orthorhombic AgAuSe (No. 63), same cell size and shape as AgAuS | r2SCAN0 (remark: doubtful: the k-mesh, or the interpolation on it, may be too coarse) | calculated smallest direct gap 1.272 eV
tetragonal CGeO4 (No. 125) | MACE-MPA-0 (machine-learned potential) | volume 8.2 Å³ per atom
monoclinic GeN4Si2 (No. 9), -1% uniaxial deformation along [001] | GGA-PBEsol | energy relative to the unstrained cell 1.476 meV/atom | uniaxial stress, positive in tension -4.503 GPa
tetragonal Cs2O12SrV4 (No. 123), -3% uniaxial deformation along [001] | GGA-PBEsol | calculated smallest direct gap 2.595 eV
trigonal BaCd2P2 (No. 164), (0001) biaxial strain, ε = +0.8% | GLLB-SC | hole mass (harmonic mean over directions) 0.214 m_e
cubic InLaLi2 (No. 225) | PET-OMat-S (machine-learned potential) (remark: without LO-TO splitting) | highest zone-center phonon 310 cm⁻¹
cubic ScTe (No. 216) | GGA-PBEsol | density 4.282 g/cm³ | mean distance to the nearest neighbour 2.791 Å | lattice constant a 6.445 Å | shortest distance from Sc to another atom 2.791 Å; vs expt.: ScTe (hexagonal, P63/mmc): density = 5.65 g/cm³ (298 K)
cubic BaO3Ti (No. 221), (111) biaxial strain, ε = -1.2% | rigid-ion Morse (force field) | energy relative to the unstrained cell 4.503 meV/atom | mean in-plane stress, positive in tension -4.795 GPa
tetragonal ordered NiGe0.4Si0.6 (No. 123) | GGA-PBEsol (remark: without LO-TO splitting) | highest zone-center phonon 364 cm⁻¹
rhombohedral ordered Cd0.2Zn0.8S (No. 160) | PET-MAD-S 1.6 (machine-learned potential) | formation energy -0.97 eV per atom
orthorhombic Al3As2P (No. 20) | PBE+D4 | hole mass (harmonic mean over directions) 0.268 m_e
rhombohedral HfO3Zn (No. 161) | GGA-PBE (remark: doubtful) | hole mass (harmonic mean over directions) 2.948 m_e
L10 CoPd, +2% (001) biaxial strain, out-of-plane dimension fixed | GGA-PBEsol | mean distance to the nearest neighbour 2.645 Å | shortest distance from Pd to its first shell of neighbours 2.645 Å | longest distance from Pd to its first shell of neighbours 2.682 Å
orthorhombic AgO2 (No. 63) | PBE+D3(BJ) | density 6.440 g/cm³ | mean distance to the nearest neighbour 2.029 Å | lattice constant a 3.066 Å | lattice constant b 10.31 Å | lattice constant c 4.563 Å | mean distance from the Ag site to its 4 nearest neighbours 2.030 Å
orthorhombic ordered CdS0.6Se0.2Te0.2 (No. 44), at 4 GPa | PET-MAD-S 1.6 (machine-learned potential) | volume 26.0 Å³ per atom
KGaCl2Br2 (C2/m) | rev-vdW-DF2 | mean distance from the K site to its 10 nearest neighbours 3.456 Å
monoclinic ordered Ge0.375Si0.625 (No. 8), -0.75% uniaxial deformation along [100] | PET-OMat-S (machine-learned potential) (remark: without LO-TO splitting) | highest zone-center phonon 481 cm⁻¹
monoclinic CrSe2V (No. 12) | GGA-PBEsol | density of states within about 0.4 eV of the Fermi level 0.666 states/eV per atom | largest spin moment on one atom 3.184 μB
orthorhombic Be4CdSTe4 (No. 44) | PBE+D3(BJ) (remark: doubtful) | electron effective mass 0.40 electron masses
rhombohedral ordered Na0.5Li0.5NbO3 (No. 155) | GGA-PBEsol | calculated band gap 2.13 eV
Ni2ReO6 (P42/mnm) | PBE+U | volume 10.8 Å³ per atom
hexagonal Al3C5Ta3 (No. 194) | PET-OMat-S (machine-learned potential) | volume 11.3 Å³ per atom
orthorhombic CN3Nb2Ti2 (No. 65) | GGA-PBE | density of states within about 0.2 eV of the Fermi level 0.399 states/eV per atom
orthorhombic Ag3H4LiPd2 (No. 38) | PET-OMat-S (machine-learned potential) | volume 11.3 Å³ per atom
Li6PBi (P-6m2), +1.5% biaxial strain in the (0001) plane, other dimensions held | GW (G0W0@PBE) | calculated band gap 0.93 eV
Zn5SeTe4 (R3m) | r²SCAN | electron effective mass 0.14 electron masses
wurtzite AlN (No. 186), -1.6% uniaxial deformation along [0001] | GGA-PBE | lattice constant a 3.147 Å | lattice constant c 4.948 Å | density 3.209 g/cm³ | mean distance to the nearest neighbour 1.903 Å | shortest distance from N to its first shell of neighbours 1.903 Å | longest distance from N to its first shell of neighbours 1.906 Å; vs expt.: unstrained AlN (P63mc): a = 3.11, c = 4.98 Å (bulk); unstrained AlN (point group 6mm, P63mc): density = 3.26 g/cm³
monoclinic CoRu (No. 8), -4.5% uniaxial deformation along [001] | GGA-PBE | density of states within about 0.2 eV of the Fermi level 1.263 states/eV per atom | spin polarisation near the Fermi level -2.53 % | largest spin moment on one atom 0.823 μB
stishovite (O2Si), at 4 GPa | PBE+D3(BJ) | volume 7.8 Å³ per atom; vs expt.: O2Si (P42/mnm) at ambient pressure: volume = 7.75 Å³/atom (diffraction)
trigonal ordered Mg0.5Zn0.5O (No. 156), uniaxial strain ∥ [0001]: +1.6%, transverse dimensions constant | GGA-PBE | mean distance to the nearest neighbour 2.006 Å | shortest distance from Zn to its first shell of neighbours 2.012 Å | longest distance from Zn to its first shell of neighbours 2.029 Å
hexagonal Co2Ge (No. 194), at 6 GPa | r²SCAN | density of states within about 0.2 eV of the Fermi level 0.866 states/eV per atom
sederholmite (NiSe) | DFT-LDA | volume 14.4 Å³ per atom; vs expt.: volume = 15.55 Å³/atom (diffraction)